Simulation summary

At the RPBE level, lead chromate (No. 14) (remark: it relaxed far from the starting structure) shows a bulk modulus of 18 GPa. Experimentally, it has a bulk modulus of 57 GPa (powder, 295 K, X-ray diffraction in a diamond cell). According to revPBE, hexagonal lanthanum oxide (No. 164) has a bulk modulus of 107 GPa. In the lab, it shows a bulk modulus of 113 GPa (powder, high-pressure equation of state). According to rev-vdW-DF2, tetragonal sodium borohydride (No. 137) has a bulk modulus of 21 GPa. In experiments on NaBH4 (P42/nmc), the bulk modulus is 22.2 GPa (tetragonal). According to revPBE, spinel ZnCr2S4 (Fd-3m) has a bulk modulus of 80 GPa. In the lab, it shows a bulk modulus of 96 GPa (300 K, synchrotron powder XRD in a diamond anvil cell with helium). At the BEEF-vdW level, rock-salt SrSe (Fm-3m) shows a bulk modulus of 39 GPa. Measurements on it find a bulk modulus of 45 GPa (powder, high-pressure X-ray diffraction). According to revPBE+D3, sphene (calcium titanium silicate) (No. 15) has a bulk modulus of 127 GPa. In experiments on it, the bulk modulus is 131.4 GPa (titanite structure, A2/a, isothermal, high-pressure phase, fit to data above 3.6 GPa, K' fixed at 4, high-pressure X-ray diffraction). At the HSE06+D3, Reuss's bound, as under hydrostatic pressure level, calcite-type magnesium carbonate shows a bulk modulus of 115 GPa. In experiments on it, the bulk modulus is 117 GPa (magnesite, single crystal, high-pressure single-crystal XRD). According to HSE, hcp cadmium has a bulk modulus of 49 GPa. When it is measured, the bulk modulus is 46.7 GPa (298 K, isothermal).